DFT results

At the PBE+U level, BaYV$_{2}$O$_{6}$ (space group P$\bar{1}$) shows a heat of formation of -3.05 eV atom⁻¹.

At the MACE-MPA-0 (machine-learned potential) level, GaBi$_{5}$ (space group P$\bar{6}$2m) shows a heat of formation of 0.11 eV atom⁻¹.

According to PW91, YAgSi (space group P-62m) (remark: doubtful: it includes the strain energy of another functional's geometry) has a heat of formation of -0.61 eV atom⁻¹.

According to SevenNet-l3i5 (machine-learned potential), Pb$_{2}$SnNbO$_{6}$ (space group P4/mmm) has a heat of formation of -1.63 eV atom⁻¹.

According to DFT (PBEsol), lithium calcium silicate (Li$_{2}$CaSiO$_{4}$) (space group I$\bar{4}$2m) has a heat of formation of -2.78 eV atom⁻¹.

According to SevenNet-l3i5 (machine-learned potential), Nb$_{6}$CP$_{5}$ (space group P2/m) has a heat of formation of -0.77 eV atom⁻¹.

According to DFT (PBE), hafnium silicate (HfSiO$_{4}$) (space group F$\bar{4}$3m) has a heat of formation of -3.15 eV atom⁻¹. In the lab, HfSiO4 (I41/amd) shows a formation enthalpy of -2050 kJ/mol (powder, 298 K, drop solution calorimetry).

According to WC, ferroelectric lithium niobate (space group R3c) has a heat of formation of -2.70 eV atom⁻¹. Experiment gives it a formation enthalpy of -1365.2 kJ/mol (hexagonal, 298 K).